Sn4Si3GeO16 [Imm2], neutral O vacancy (site 5 of 8), 24-atom cell by DFT-PBE => mean outward NN displacement Δr around the defect -0.151 Å, largest atomic shift in the host crystal 0.581 Å
ZrN [P63/mmc], substitutional C impurity at the N site, +0.8% biaxial strain in the (0001) plane, 1/18 doping by DFT-PBEsol => near-Fermi-level density of states (DOS, window half-width ≈ 0.4 eV) 0.263 states/eV per atom
B6N3As2P(10-10) surface [P31m], 13.4 Å thin film by DFT-HSE06 => computed E_gap 1.0 eV
Mg4ZnO5 [Immm] by rigid-ion Morse (force field) (remark: without LO-TO splitting) => maximum zone-center phonon frequency (no LO-TO splitting) 677 cm-1
Sb2Te3, neutral Te vacancy (6-fold site) in a sheet, simulation box of 35 atoms by DFT-PBE (remark: doubtful) => E_vac − E_CBM 4.4 eV
cubic HgTe(110) surface [F-43m], 7.1 Å thin film by DFT (LDA) => IP 5.0 eV; vs lab value: HgTe (F-43m): ionisation energy = 5.5 eV (photoelectric threshold)
Li2O [R-3m], neutral O vacancy, under +1.6% of biaxial strain in the (111) plane, 24-atom cell by DFT-r2SCAN (remark: doubtful: the cell isn't fully relaxed) => computed largest eigenvalue gap in the neighborhood of the Fermi level 2.455 eV, computed energy separation between the highest filled and lowest empty states 2.455 eV; vs lab value: undoped Li2O (Fm-3m): band gap = 8.0 eV
InSbSe3 [R3m], two-dimensional crystal, thickness of 2 layers by r²SCAN+D4 (remark: doubtful) => E_vac − E_CBM 5.5 eV